DFT-PBE run on ordered Pt2Ge1.5Si1.5 (Pm, #6) (remark: doubtful: it includes the strain energy of another functional's geometry) finished: ΔE_f = -0.5 eV/atom
DFT (LDA) run on ordered Cd0.25Zn0.75S (P4mm, #99) finished: average volume per atom = 20 A^3/atom
rev-vdW-DF2 run on VOCl (Pmmn) finished: average volume per atom = 16 A^3/atom [experimental value: volume = 16.44 Å³/atom (diffraction)]
DFT (LDA) run on HfSSe, sheet, +0.8% uniaxial strain along the shortest lattice vector finished: lowest optical phonon frequency at Γ (imaginary shown as negative) = 51.76 cm⁻¹